DFT (PBE) run on KIrMnAs2 (I-4m2) finished: density of states within about 0.2 eV of the Fermi energy = 0.350 states/eV per atom, degree of spin polarisation around E_F = -20.26 %, maximum spin magnetic moment on a single atom = 2.378 μ_B
rev-vdW-DF2 run on PdWTe4 (P-3m1) finished: density of states within about 0.2 eV of the Fermi energy = 0.556 states/eV per atom
AM05 run on B20 MnSi (P213), +2% uniaxial strain along [110] finished: density of states within about 0.2 eV of the Fermi energy = 0.746 states/eV per atom, degree of spin polarisation around E_F = -35.49 %, maximum spin magnetic moment on a single atom = 0.945 μ_B; vs measured: unstrained MnSi (cubic B20, P213): ordered moment = 0.4 μB (for Mn, 0 K)
DFT-LDA run on Cd₄P₂Se (P6̄m2), in the Cd₄As₂Se lattice finished: density of states within about 0.2 eV of the Fermi energy = 0.079 states/eV per atom
DFT (PBE) run on TaCrAlC (P63mc) finished: density of states within about 0.2 eV of the Fermi energy = 0.574 states/eV per atom
DFT (PBEsol) run on NbMo₂ZrN₄ (Cmmm), in the ZrTi₂NbN₄ lattice finished: density of states within about 0.2 eV of the Fermi energy = 0.577 states/eV per atom
DFT (PBE) run on rock salt yttrium monosulfide finished: density of states within about 0.2 eV of the Fermi energy = 0.465 states/eV per atom, mean magnitude of the group velocity on the Fermi surface = 8.566 10⁵ m/s, Hill shear modulus = 42.78 GPa, polycrystalline Young's modulus (Hill) = 111.5 GPa, C11 = 227.3 GPa, C12 = 27.75 GPa; vs measured: shear modulus = 48.88 GPa (single crystal, isotropic average of ultrasonic single-crystal elastic constants), Young's modulus = 125.5 GPa (single crystal, isotropic average of ultrasonic single-crystal elastic constants), C11 = 250 GPa, C12 = 20 GPa
r2SCAN meta-GGA run on Heusler SnCoCu₂, at a pressure of 4 GPa (remark: doubtful: the cells may be in different spin or electronic states, so their differences needn't come from the stated change) finished: density of states within about 0.2 eV of the Fermi energy = 0.307 states/eV per atom, mean magnitude of the group velocity on the Fermi surface = 7.367 10⁵ m/s, degree of spin polarisation around E_F = -21.54 %, maximum spin magnetic moment on a single atom = 1.758 μ_B